DFT results

1. 3R-calcium digermanide (space group R-3m): PBEsol atomic volume 23.5 Å^3/atom
2. CsNC (010) (space group Amm2), 8.6 Å slab: r2SCAN average nearest-neighbour interatomic distance 1.865 angstrom, film thickness (nucleus to nucleus) 5.914 angstrom, minimum nearest-neighbour distance 1.170 angstrom
3. C (space group Fd-3m), (111) surface, 12.4 Å film, hydrogen-capped: PBE ionization potential 3.53 eV
4. ordered Sn<sub>0.5</sub>Ge<sub>0.5</sub>O<sub>2</sub> (space group Cmmm), neutral tin-on-germanium antisite defect (Sn<sub>Ge</sub>), 24-site supercell, all Δμ = 0 relative to the elemental phases: LDA (remark: doubtful: it includes the strain energy of another functional's geometry) E<sub>f</sub> 0.17 eV
5. rubidium graphite (RbC<sub>8</sub>) (space group P6/mmm): PET-MAD-S 1.6 (machine-learned potential) (remark: without LO-TO splitting) maximum zone-center phonon frequency (no LO-TO splitting) 1105 1/cm; vs measured: RbC8 (Fddd): highest zone-centre phonon 1490 cm⁻¹ (4 K, Raman)
6. lithium nitride hydride (Li<sub>4</sub>NH) (space group C2/c), oxygen substituting for nitrogen (O<sub>N</sub>), sublattice concentration 1/4: PBE (remark: doubtful: it includes the strain energy of another functional's geometry) substitutional energy -2.46 eV
7. ordered In<sub>0.75</sub>Ga<sub>0.25</sub>Se (space group Pm), 2D form, N = 2 layers: PBE+D3(BJ) average nearest-neighbour interatomic distance 2.587 angstrom, thickness t measured between outermost atomic centres 13.60 angstrom, mean interlayer d-spacing 8.241 angstrom
8. ordered PbS<sub>0.25</sub>Se<sub>0.5</sub>Te<sub>0.25</sub> (space group Pmmm): r2SCAN theoretical widest band gap in the vicinity of the Fermi level 0.425 eV, theoretical electronic gap between occupied and empty levels 0.425 eV
9. LiAg<sub>2</sub> (0001) (space group P-3m1), 20.6 Å slab: WC+SOC density of states within about 0.2 eV of the Fermi energy 0.279 states/eV per atom
10. MgCd<sub>2</sub>TeS<sub>2</sub> (space group Cc): r2SCAN theoretical E<sub>gap</sub> 1.79 eV
11. Mg<sub>2</sub>TiGeO<sub>6</sub> (space group R3): SevenNet-l3i5 (machine-learned potential) atomic volume 10.3 Å^3/atom
12. Ga<sub>2</sub>Al<sub>2</sub>N<sub>3</sub>As (010) (space group Cm), 8.4 Å slab: r2SCAN+SOC electron affinity 3.76 eV
13. MoIr3 (space group Pm-3m), neutral H interstitial, 32-atom cell, Ir-rich: PBEsol E<sub>f</sub> 0.68 eV
14. arsenic(III) selenide (As<sub>2</sub>Se<sub>3</sub>) (space group P2<sub>1</sub>/c): PBE+D3(BJ) unit cell dimension a 4.067 angstrom, lattice parameter b 9.697 angstrom, cell length c 12.83 angstrom, density 5.338 g/cm^3, average nearest-neighbour interatomic distance 2.442 angstrom, angle between the a and c axes of the conventional cell 108.0 degrees; vs measured: a = 4.284 Å (X-ray diffraction, on the paper's own axes), density 4.85 g/cm³ (monoclinic, single crystal, 293 K)
15. ordered Zn<sub>0.5</sub>Cd<sub>0.5</sub>CO<sub>3</sub> (space group R-3), neutral carbon-site vacancy (V<sub>C</sub>), calculated in a cell of 40 atoms: r2SCAN mean radial shift ⟨Δr⟩ of the defect's first neighbours (negative if inward) -0.037 angstrom, maximum change in position of a host atom 0.144 angstrom
16. Co2Sb (space group P4/nmm): PBEsol magnetization M 0.51 μB per atom